{"compound": "RbLiMgF4", "space_group": "P4/mmm, tetragonal", "system": "at p = 8 GPa", "method": "HSE06@PBE", "theoretical E_g^dir [eV]": 8.171}
{"compound": "Cd2Zn2S3Se", "space_group": "P3m1", "system": "+0.5% uniaxial strain along [0001]", "method": "DFT (PBEsol)", "a [Å]": 3.986, "lattice constant c [Å]": 13.24, "crystal density [g cm⁻³]": 4.839, "mean distance to the closest neighbouring atom [Å]": 2.420, "shortest Se nearest-neighbour distance [Å]": 2.444, "longest Se bond length in the first coordination shell [Å]": 2.449}
{"compound": "PbMgFeH6", "space_group": "F-43m, cubic", "system": "at p = 16 GPa", "method": "revPBE", "theoretical E_g^dir [eV]": 0.424}
{"compound": "cubic PbZrO3", "method": "DFT (r2SCAN)", "CBM effective mass [m_0]": 0.29}
{"compound": "BiSbTe3", "space_group": "R3m", "method": "HSEsol", "theoretical E_g^dir [eV]": 0.258}
{"compound": "MnS", "space_group": "R-3m, rhombohedral", "system": "-1.2% (0001) biaxial strain", "method": "DFT (PBEsol)", "average volume per atom [Å3/atom]": 15.8, "observed": "unstrained MnS (F-43m): volume = 21.95 Å³/atom (diffraction)"}
{"compound": "hcp Sc", "method": "DFT (PBEsol)", "lowest zone-center optical phonon frequency (negative if imaginary) [cm-1]": 137.1}
{"compound": "ZrSiC2", "space_group": "Cm", "method": "DFT (LDA)", "remark": "doubtful: it includes the strain energy of another functional's geometry", "E_f [eV/atom]": -0.20}
{"compound": "Li2TaNbO6", "space_group": "Fm-3m, cubic", "method": "WC", "remark": "doubtful", "hole effective mass m_h* harmonically averaged over directions [m_0]": 1.600}
{"compound": "Li3SbS3", "space_group": "R3c", "method": "PET-OMAD-S (machine-learned potential)", "remark": "without LO-TO splitting", "highest Γ-point phonon frequency [cm-1]": 419}
{"compound": "rock-salt NaI", "system": "+1% (111) biaxial strain", "method": "TPSS", "CBM effective mass [m_0]": 0.28}
{"compound": "BaPbTi2O6", "space_group": "P4mm", "method": "HSE03", "theoretical bandgap energy [eV]": 2.92}
{"compound": "RbLaV2O7", "space_group": "P4/mmm", "method": "PBE+U", "E_f [eV/atom]": -2.76}
{"compound": "WIr2Al", "space_group": "Fm-3m, cubic", "method": "DFT (r2SCAN)", "remark": "doubtful: it includes the strain energy of another functional's geometry", "E_f [eV/atom]": -0.14}
{"compound": "W2MoO9", "space_group": "P-3m1, trigonal", "method": "DFT (r2SCAN)", "remark": "doubtful", "CBM effective mass [m_0]": 0.24}
{"compound": "In2AlSb3", "space_group": "Imm2, orthorhombic", "method": "DFT (r2SCAN)", "theoretical E_g^dir [eV]": 0.624}
{"compound": "ordered Zr0.25Ti0.75Si", "space_group": "Cmc2_1, orthorhombic", "method": "DFT (PBE)", "D(E) averaged from about 0.4 eV below to about 0.4 eV above E_F [states/eV per atom]": 0.402}
{"compound": "ScIn2GaN4", "space_group": "Cm, monoclinic", "system": "cell parameters taken from AlIn2GaN4", "method": "DFT (PBE)", "remark": "without LO-TO splitting", "highest Γ-point phonon frequency [cm-1]": 670}
{"compound": "zinc-blende SnC", "method": "DFT (LDA)", "theoretical bandgap energy [eV]": 1.19}
{"compound": "In2NP", "space_group": "P3m1, trigonal", "system": "under uniaxial strain of -0.8% in the [1-100] direction", "method": "MACE-MPA-0 (machine-learned potential)", "average volume per atom [Å3/atom]": 20.5}
{"compound": "ordered Sn0.5Si0.5O2", "space_group": "P2_1/c, monoclinic", "method": "PBE0@PBE", "theoretical bandgap energy [eV]": 4.38}
{"compound": "ordered Si0.5Ge0.25Sn0.25", "space_group": "P-4m2, tetragonal", "system": "under uniaxial strain of -2% in the [001] direction", "method": "DFT (PBEsol)", "average volume per atom [Å3/atom]": 23.9}
{"compound": "ordered Sc0.5Al0.5N", "space_group": "P3m1, trigonal", "system": "under uniaxial strain of +2.4% in the [11-20] direction", "method": "vdW-DF2", "average volume per atom [Å3/atom]": 13.3}
{"compound": "RuIrSi4", "space_group": "R-3m, rhombohedral", "system": "+0.5% (0001) biaxial strain", "method": "PET-MAD-S 1.6 (machine-learned potential)", "remark": "doubtful: it relaxed to a cell whose proportions differ from the given one's by over 8%", "elastic strain energy [meV per atom]": 0.631, "average in-plane stress (tensile positive) [GPa]": 1.308}